DFT results

crystal, symmetry, case, functional, remark, result, lab value
orthorhombic HfTi₃O₈ (hafnium titanium oxide), Cmmm, -, GFN1-xTB (tight binding), -, volume 9.7 Å³ per atom, -
rhombohedral InGaAl₂P₄ (indium gallium aluminum phosphide), R3m, -3% biaxial strain in the (0001) plane, DFT (PBEsol), -, lattice constant a 3.814 Å; lattice constant c 39.27 Å; density 3.649 g/cm³; mean distance to the nearest neighbour 2.359 Å; shortest distance from Al to its first shell of neighbours 2.345 Å; longest distance from Al to its first shell of neighbours 2.363 Å, -
CsCl-type TaMo, -, -, DFT (r2SCAN), -, volume 16.7 Å³ per atom, -
orthorhombic HfTiV₂O₈ (hafnium titanium vanadium oxide), C222, -0.5% biaxial strain in the (010) plane, DFT (PBEsol), -, lattice constant a 5.323 Å; lattice constant b 9.773 Å; lattice constant c 5.329 Å; density 5.466 g/cm³; mean distance to the nearest neighbour 1.910 Å; shortest distance from Hf to its first shell of neighbours 2.009 Å, -
CaCO3, Ama2, at 2.5 GPa, DFT (PBE), -, calculated band gap 4.51 eV, -
tetragonal Mg₄As₂S, P4/mmm, -, MACE-MPA-0 (machine-learned potential), -, energy of formation -0.60 eV per atom, -
ScBi2FeO6, R3, -, revPBE, not the ground state, largest spin moment on one atom 3.961 μB, -
tetragonal intermetallic Fe₂Co₂Pt, I4mm, -, DFT (PBE), -, net moment 1.83 μB per atom, -
cubic SrOs₄Sb₁₂ (strontium osmium antimonide), Im3̄, -, PET-OMAD-S (machine-learned potential), without LO-TO splitting, top optical phonon 195 cm⁻¹, -
Pr4Mn3Ge16, P4/mmm, -, DFT (PBE), -, volume 19.4 Å³ per atom, -
cubic Ag₂O, Pn3̄m, at 2 GPa, DFT-LDA, doubtful: the gap is so narrow that the bands may be crossed or inverted, calculated smallest direct gap 0.145 eV, Ag2O (Pn-3m) at ambient pressure: band gap = 1.2 eV (approximate value)
orthorhombic KLaTi₂O₆ (potassium lanthanum titanium oxide), Amm2, -, DFT (PBE), -, mean electron mass 1.00 electron masses, -
hexagonal intermetallic VAl₂, P6/mmm, -, DFT (r2SCAN), -, volume 14.5 Å³ per atom, -
orthorhombic SnHfSe₄ (tin hafnium selenide), Cmmm, -, DFT (PBE), -, volume 27.5 Å³ per atom, -
hexagonal Ta₅Ge₃ (tantalum germanide), P6₃/mcm, on the lattice of Ta5Si3, DFT (PBE), doubtful, density of states within about 0.4 eV of the Fermi level 0.608 states/eV per atom, -
trigonal MgGe₂ZrO₅, P3m1, -, rVV10, doubtful, mean electron mass 0.74 electron masses, -
cubic Sr₂HfTiO₆ (strontium hafnium titanium oxide), Fm3̄m, +1.6% biaxial strain in the (001) plane, DFT (PBE), -, volume 13.6 Å³ per atom, -
rhombohedral Co₃NiSi₄ (cobalt nickel silicide), R3, "+3% biaxial strain in the (0001) plane, other dimensions held", WC, -, "density of states within about 0.2 eV of the Fermi level 0.411 states/eV per atom; energy relative to the unstrained cell 30.59 meV/atom; mean in-plane stress, positive in tension 13.99 GPa", -
hexagonal close-packed Pd, -, -, BLYP, -, volume 16.4 Å³ per atom, Pd (Fm-3m): volume = 14.75 Å³/atom (diffraction)
MgCdZnO3, P-3m1, -, DFT (PBEsol), -, calculated smallest direct gap 0.975 eV, -
CdHgBe3Se5, Imm2, -2.4% uniaxial strain along [100], vdW-DF2, -, mean electron mass 0.15 electron masses, -
Hf2ZrSe4Te2, P3m1, -, r²SCAN+D3(BJ), -, volume 26.9 Å³ per atom, -
trigonal Cd₃ZnSe₄ (cadmium zinc selenide), P3m1, -, Stillinger-Weber (force field), -, volume 26.3 Å³ per atom, -
wurtzite BeO, P6₃mc, -, DFT (PBEsol), -, bulk modulus 217 GPa, bulk modulus = 220.1 GPa (wurtzite)
hexagonal Ni₂AsSb, P6̄m2, at 4 GPa, DFT (PBE), -, density of states within about 0.2 eV of the Fermi level 0.520 states/eV per atom; mean Fermi velocity 5.872 10⁵ m/s, -
Ca2SbCl, P3m1, -, DFT (PBEsol), without LO-TO splitting, top optical phonon 238 cm⁻¹, -
monoclinic TaNbSi₄ (tantalum niobium silicide), P2, -, DFT (PBEsol), -, volume 14.3 Å³ per atom, -
tetragonal WMoO₆ (tungsten molybdenum oxide), P4/n, -, vdW-DF-cx, -, lowest optical phonon at the zone centre (negative if imaginary) -144.4 cm⁻¹, -
HfZrO4, P-4m2, -, GW (G0W0 from PBE), -, calculated smallest direct gap 5.952 eV, -
hexagonal Ta₄NbC₅ (tantalum niobium carbide), P6̄m2, on the lattice of Ta4NbN5, PET-MAD-S 1.6 (machine-learned potential), -, shear modulus (Hill average) 129.8 GPa; Young's modulus (Hill average) 337.9 GPa; elastic constant C11 475.4 GPa; elastic constant C12 143.3 GPa; elastic constant C13 189.1 GPa; elastic constant C33 586.7 GPa, -
tetragonal La₂GaAlO₆ (lanthanum gallium aluminum oxide), P4/mmm, -, PET-OMat-S (machine-learned potential), -, bulk modulus 183 GPa, -
cubic intermetallic NiFe, Fd3̄m, -, RPBE, doubtful: it includes the strain energy of another functional's geometry, energy of formation 0.04 eV per atom, -